First-principles data

| Crystal | Space group | System | Method | Volume [Å³/atom] | expt. |
|---|---|---|---|---|---|
| zinc-blende InAs | F-43m | - | DFT (PBE) | 29.6 | volume 27.79 Å³/atom (diffraction) |
| barium hydride nitride | No. 166 | (0001) biaxial strain, ε = +1% | PET-OMat-S (machine-learned potential) | 25.1 | unstrained Ba2NH (R-3m): volume 23.97 Å³/atom (293 K, diffraction) |
| YScN<sub>2</sub> | No. 115 | - | DFT (PBEsol) | 15.9 | - |
| NbP2 | P6/mmm | - | DFT (PBEsol) | 14.4 | - |
| SrMg2N2 | P-3m1 | +1.6% uniaxial strain along [11-20] | DFT (PBEsol) | 14.4 | - |
| rock-salt muriate of potash | No. 225 | - | PBE+D3(BJ) | 31.0 | volume 30.94 Å³/atom (diffraction) |
| thallium monochloride | No. 225 | - | WC | 31.1 | TlCl (Pm-3m): volume 29.68 Å³/atom (diffraction) |
| Ga4As3Sb | I-42m | - | PET-OMAD-S (machine-learned potential) | 24.1 | - |